DFT results

We ran DFT (PBE) on TaNbCN in Pmma (1 + 1 superlattice) and found that its mean atomic volume is 11 Å³/atom. When tetragonal Rb2KAuO in P4/mmm is calculated with SevenNet-l3i5 (machine-learned potential), the mean atomic volume is 34 Å³/atom. We ran Tersoff (force field) on Si and found that its mean atomic volume is 20 Å³/atom. Experimentally, it has a volume of 20.02 Å³/atom (diffraction). When cubic Ta2MoCo in Fm-3m is calculated with EAM (force field), the mean atomic volume is 16 Å³/atom. We ran DFT-LDA on tetragonal SnSi2GeO8 in P-4m2 (superlattice period 2 + 2) and found that its mean atomic volume is 21 Å³/atom. When trigonal AuPd2 in P-3m1 is calculated with DFT (PBEsol), the mean atomic volume is 15 Å³/atom. When monoclinic CdHg2Zn3Se3S3 in Cm (superlattice period 1 + 1) is calculated with DFT (PBE), the mean atomic volume is 25 Å³/atom. We ran PET-OMAD-S (machine-learned potential) on Pt2BiSn in P-6m2 and found that its mean atomic volume is 21 Å³/atom. When trigonal AlBN2 in P3m1 is calculated with DFT (PBEsol), the mean atomic volume is 8 Å³/atom. When PdPt in P4/mmm (3 + 3 superlattice) is calculated with DFT (PBEsol), the mean atomic volume is 15 Å³/atom. We ran PET-OMat-S (machine-learned potential) on monoclinic BaPd2As2 in C2/m and found that its mean atomic volume is 22 Å³/atom. We ran DFT (PBE) on hexagonal MgPtTlSi in P6_3mc and found that its mean atomic volume is 23 Å³/atom.